Within GFN1-xTB (tight binding), Si is found to have a G_VRH of 47.07 GPa, a VRH-averaged elastic modulus E of 119.0 GPa, a c11 of 129.4 GPa, a c12 of 61.31 GPa, a c44 of 58.49 GPa and a Poisson's ratio (Voigt–Reuss–Hill average) of 0.264. Experimentally, it has a shear modulus of 66.6 GPa (isotropic aggregate from single-crystal elastic constants), a Young's modulus of 160 GPa (300 K, nominal value), a C11 of 166 GPa (diamond, single crystal, pure), a C12 of 63.9 GPa (cubic, single crystal, 298 K), a C44 of 79.57 GPa (single crystal, 298 K) and a Poisson's ratio of 0.22 (polycrystal, polysilicon).

Within PBE+D3(BJ), Sn2PtS6 (P-3m1) is found to have a G_VRH of 26.94 GPa, a VRH-averaged elastic modulus E of 66.60 GPa, a c11 of 151.9 GPa, a c12 of 42.19 GPa and a c13 of 19.95 GPa.

Zn2STe (P3m1) was studied in GGA-PBEsol, where its G_VRH equals 26.88 GPa, its VRH-averaged elastic modulus E equals 70.15 GPa, its c11 equals 96.81 GPa, its c12 equals 42.71 GPa and its c13 equals 34.75 GPa.

Al2PAs (Ima2) was studied in PET-OMAD-S (machine-learned potential), where its G_VRH equals 38.68 GPa, its VRH-averaged elastic modulus E equals 99.20 GPa, its ω_max(Γ) of the simulation cell equals 409.8 cm^-1 and its energy relative to the ordered R3m structure equals -0.911 meV per atom.

Within Stillinger-Weber (force field), Hg4SSeTe2 (Pm) is found to have a G_VRH of 16.30 GPa, a VRH-averaged elastic modulus E of 43.99 GPa, a Poisson's ratio (Voigt–Reuss–Hill average) of 0.349, a longitudinal wave speed cL in a polycrystal of 2.948 km/s, a transverse wave speed cT in a polycrystalline solid of 1.418 km/s and a Debye temperature from elastic wave velocities of 152.9 K.

CdHgSSe (P3m1) was studied in Stillinger-Weber (force field), where its G_VRH equals 27.85 GPa, its VRH-averaged elastic modulus E equals 72.23 GPa, its c11 equals 99.73 GPa, its c12 equals 42.64 GPa, its c13 equals 36.96 GPa and its c33 equals 101.1 GPa.

Within MACE-MPA-0 (machine-learned potential), LiBa2ReO6 (Fm-3m) (on the lattice of LiSr2ReO6) is found to have a G_VRH of 58.42 GPa, a VRH-averaged elastic modulus E of 153.9 GPa, a c11 of 191.9 GPa, a c12 of 114.4 GPa, a c44 of 76.92 GPa and a Poisson's ratio (Voigt–Reuss–Hill average) of 0.317.

the lithium tin arsenide LiSn2As2 (R-3m) was studied in PET-MAD-S 1.6 (machine-learned potential), where its G_VRH equals 18.80 GPa, its VRH-averaged elastic modulus E equals 48.52 GPa, its c11 equals 91.37 GPa, its c12 equals 29.26 GPa, its c13 equals 17.11 GPa and its c33 equals 53.74 GPa.

the lithium manganese cobalt oxide Li2MnCo3O8 (R3m) was studied in PET-OMat-S (machine-learned potential), where its G_VRH equals 57.49 GPa, its VRH-averaged elastic modulus E equals 147.6 GPa, its c11 equals 237.2 GPa, its c12 equals 84.62 GPa, its c13 equals 57.33 GPa and its c33 equals 170.9 GPa.

the potassium europium platinum arsenide KEuPt2As2 (P-3m1) was studied in PET-OMat-S (machine-learned potential), where its G_VRH equals 17.13 GPa, its VRH-averaged elastic modulus E equals 46.16 GPa, its c11 equals 111.0 GPa, its c12 equals 83.41 GPa, its c13 equals 19.63 GPa and its c33 equals 53.28 GPa.

CsCl-type AuCd was studied in PET-OMat-S (machine-learned potential), where its G_VRH equals 11.10 GPa, its VRH-averaged elastic modulus E equals 31.95 GPa, its c11 equals 88.17 GPa, its c12 equals 86.44 GPa, its c44 equals 32.98 GPa and its Poisson's ratio (Voigt–Reuss–Hill average) equals 0.439. When it is measured, the C11 is 90.3 GPa (bcc, single crystal, ordered), the C12 is 82.9 GPa (bcc, ordered, single crystal) and the C44 is 43.9 GPa (bcc, single crystal, ordered).

Within MACE-MPA-0 (machine-learned potential), LiGdOS (P4/nmm) is found to have a G_VRH of 30.48 GPa, a VRH-averaged elastic modulus E of 80.26 GPa, a c11 of 174.9 GPa, a c12 of 31.08 GPa, a c13 of 38.69 GPa and a c33 of 104.9 GPa.

rutile ZnF2 was studied in GGA-PBEsol, where its G_VRH equals 35.81 GPa, its VRH-averaged elastic modulus E equals 96.95 GPa, its c11 equals 125.2 GPa, its c12 equals 95.77 GPa and its c13 equals 93.64 GPa. As measured, it has a shear modulus of 39.4 GPa, a C11 of 125.5 GPa, a C12 of 91.8 GPa and a C13 of 83 GPa.

Within MACE-MPA-0 (machine-learned potential), Pd is found to have a G_VRH of 46.29 GPa, a VRH-averaged elastic modulus E of 125.1 GPa, a c11 of 170.7 GPa, a c12 of 125.5 GPa, a c44 of 74.49 GPa and a Poisson's ratio (Voigt–Reuss–Hill average) of 0.352. Measurements on it find a shear modulus of 44 GPa (ultrasonic pulse-echo overlap), a Young's modulus of 115 GPa (fcc, 293 K, static), a C11 of 222.13 GPa (single crystal, 293 K, ultrasonic), a C12 of 176.04 GPa (fcc, single crystal, 300 K, adiabatic), a C44 of 71 GPa (single crystal) and a Poisson's ratio of 0.375.

TaNb2MoCo8 (R3m) was studied in MACE-MPA-0 (machine-learned potential), where its G_VRH equals 79.23 GPa, its VRH-averaged elastic modulus E equals 212.7 GPa, its c11 equals 334.9 GPa, its c12 equals 176.1 GPa, its c13 equals 164.3 GPa and its c33 equals 342.1 GPa.

PbSi4C5 (R3m) was studied in PET-MAD-S 1.6 (machine-learned potential), where its G_VRH equals 127.2 GPa, its VRH-averaged elastic modulus E equals 307.9 GPa, its c11 equals 385.3 GPa, its c12 equals 99.78 GPa, its c13 equals 69.65 GPa and its c33 equals 347.4 GPa.